Measurements on FeB4 (Pnnm) find a bulk modulus of 252 GPa (orthorhombic Pnnm, 300 K, single crystal X-ray diffraction in diamond anvil cell). When oP10-FeB4 is calculated with r²SCAN, the bulk modulus K is 283 GPa.

When MgNi10V2O16 (R-3m) is calculated with r²SCAN+U, the volume per atom is 9.8 Å³/atom.

When Bi14O14(TeO3)4TeSe2 (Fmm2) is calculated with r²SCAN+rVV10, the volume per atom is 17.1 Å³/atom.

We ran r²SCAN on V2Mn3Fe4Si3 (Imm2, orthorhombic) and found that its largest local moment is 2.71 Bohr magnetons, its saturation magnetisation μ_0M_s is 0.27 T, its modulus of the electron spin polarization P(E_F) is 98 % and its energy of the lowest non-ferromagnetic order relative to the ferromagnetic state is 9 meV per magnetic atom.

When the (02-21) La2MgSiO6 surface (R-3, rhombohedral) is calculated with r²SCAN, the γ_surf is 1.46 J/m².

We ran r²SCAN+rVV10 on the (205) Cd2In6Sn2AsP9 surface (P1, triclinic) and found that its γ_surf is 0.85 J/m².

When ZrHgCd2 (P4/mmm, tetragonal) is calculated with r²SCAN, the formation enthalpy is -0.15 eV/atom.

When In3TeS2Cl3 (Cmc21, orthorhombic) is calculated with r²SCAN+rVV10, the density is 4.22 g/cm³, the decomposition energy (negative if stable) is 60 meV per atom and the cohesive energy of the solid is 3.24 eV/atom.

When SiTeO4 (P21/m, monoclinic) is calculated with r²SCAN+D4, the volume per atom is 13.5 Å³/atom.

We ran r²SCAN+rVV10 on Fe2HfGe (Fm-3m, cubic) and found that its formation enthalpy is -0.18 eV/atom.

When KVTeO6 (Ima2, orthorhombic) is calculated with r²SCAN+U, the bulk modulus K is 74 GPa.

When Mo4C15O3N4Cl8 (Amm2) is calculated with r²SCAN+rVV10, the density is 3.34 g/cm³, the decomposition energy (negative if stable) is 127 meV per atom, the cohesive energy of the solid is 5.77 eV/atom and the electronic density of states at the Fermi level N(E_F) is 0.28 per eV per atom.

Measurements on BaO (rock salt, Fm-3m) find a shear modulus of 35.55 GPa (single crystal, 298 K, Hill average from single-crystal constants, ultrasonic pulse). When NiAs-type BaO (P63/mmc) is calculated with r²SCAN, the shear modulus is 30 GPa and the elastic modulus is 79 GPa.

When CaBeTi2O6 (Pmc21, orthorhombic) is calculated with r²SCAN, the net magnetization is 0.00 μ_B/atom.

When the (331) LiCo2Si surface (Fm-3m, cubic) (spin polarisation off) is calculated with r²SCAN, the WF is 3.78 eV.

When CaHf3S6 (C2/m, monoclinic) is calculated with GGA-PBEsol, the density is 5.86 g/cm³, the decomposition energy (negative if stable) is -5 meV per atom and the electronic density of states at the Fermi level N(E_F) is 0.32 per eV per atom.

When Bi2O2Te (I4/mmm, tetragonal) is calculated with r²SCAN, the net magnetization is 0.00 μ_B/atom.

We ran r²SCAN+U on KBa7Fe2Ti3Nb3O24 (R3m, rhombohedral) and found that its largest local moment is 4.04 Bohr magnetons, its saturation magnetisation μ_0M_s is 0.00 T and its energy of the lowest non-ferromagnetic order relative to the ferromagnetic state is -18 meV per magnetic atom.

We ran r²SCAN+rVV10 on Ca3Hg2Se3 (P4/mmm, tetragonal) and found that its computed energy band gap is 0.00 eV.

When Cs2NaFeF6 (Fm-3m, cubic) is calculated with r²SCAN, quasi-harmonic to first order, the mean linear thermal expansion coefficient at 300 K from r2SCAN is 30.5 ppm/°C, the r2SCAN-calculated mean Grüneisen constant at 300 K is 1.65 and the r2SCAN thermal pressure coefficient at 300 K is 3.69 MPa/K.

When BiCuSe2 (Pnma, orthorhombic) (temperature: 600, bands: hse06, carriers: electrons, doping: 19) is calculated with AMSET without the carriers' screening of phonons (r²SCAN's bands fitted to HSE06's, with spin-orbit coupling), the AMSET-calculated electron mobility μ_e at 600 K is 17 cm² V⁻¹ s⁻¹, the electron drift mobility along the second-best axis at T = 600 K from AMSET is 17 cm² V⁻¹ s⁻¹, the POP share of the total electron scattering rate at 600 K (pure crystal) is 88 %, the electron POP scattering rate at 600 K (undoped crystal) is 131.2 per ps, the electron mobility at n = 10¹⁹ cm⁻³ and 600 K (AMSET) is 15 cm² V⁻¹ s⁻¹ and the σ (AMSET, n_e = 10¹⁹ cm⁻³, T = 600 K) is 24 S/cm.

In experiments on BN (R3m), the formation enthalpy is -247.6 kJ/mol, or -1.283 eV/atom (r-BN (rhombohedral), 298 K, derived from measured w-BN to r-BN transformation enthalpy, transformation enthalpy calorimetry). We ran optB86b-vdW on r-BN (R3m) and found that its formation enthalpy is -1.35 eV/atom.

When MgAl3NOF12 (R3m) is calculated with r²SCAN+rVV10, the shear modulus is 46 GPa and the elastic modulus is 111 GPa.

We ran r²SCAN with independent particles and G0W0's gap, at 589 nm on LiCa5Mg9P9S (P3m1) (gap: G0W0, wavelength: 589, thickness: 500) and found that its refractive index at 589 nm (for photon energies below the direct gap) is 2.62 and its Δn at 589 nm (for hν < direct E_g) is 0.043.